DFT results

formula; space group; case; theory; remark; result; measured
orthorhombic Cu2CdTiS2Se2; Fmm2; -; DFT (LDA); -; Debye temperature from elastic constants 201.4 K; -
tetragonal Cu2CoSiS4; I-42m; -; HISS; not the ground state; largest on-site spin moment 2.639 μB; -
KCaCO3F; P-6m2; -; TASK; -; calculated energy band gap 7.01 eV; -
LiSePS; Pm; -; PET-OMAD-S (machine-learned potential); -; B_0 34 GPa; -
rhombohedral RhCo4 intermetallic; R-3m; -; DFT (r2SCAN); -; "density of states within about 0.2 eV of the Fermi energy 0.886 states/eV per atom; spin polarization ratio near the Fermi energy -67.92 %; largest on-site spin moment 2.038 μB"; -
PtPd; P-6m2; -; PET-OMAD-S (machine-learned potential); -; formation energy from the elements 0.00 eV/atom; -
trigonal francium hafnium fluoride (Fr2HfF6); P-3m1; -; PET-MAD-S 1.6 (machine-learned potential); -; "polycrystalline shear modulus in the Voigt-Reuss-Hill approximation 9.24 GPa; modulus of elasticity (Hill average) 23.92 GPa; second-order elastic constant C11 35.30 GPa; second-order elastic constant C12 17.30 GPa; second-order elastic constant C13 14.26 GPa; second-order elastic constant C33 20.66 GPa"; -
Ca3GeF2; Cmcm; -; hybrid DFT (HSE06); -; calculated energy band gap 1.45 eV; -
CuAsTe; Pmn21; -; DFT (r2SCAN); -; room-temperature resistivity 32.4 μΩ-cm; -
wolframite indium tantalate; P2/c; uniaxially strained by +0.5% along [010]; DFT (PBEsol); -; average volume per atom 12.1 Å3/atom; unstrained InTaO4 (P2/c): volume = 11.98 Å³/atom (diffraction)
ZrS3; P21/m; -; r²SCAN+D3(BJ); -; "shortest Zr–X distance (X in the first shell) 2.605 angstrom; maximum first-shell bond length around zirconium 2.721 angstrom"; -
monoclinic LiCu2VSeS3; Cm; -; DFT (LDA); -; B_0 31 GPa; -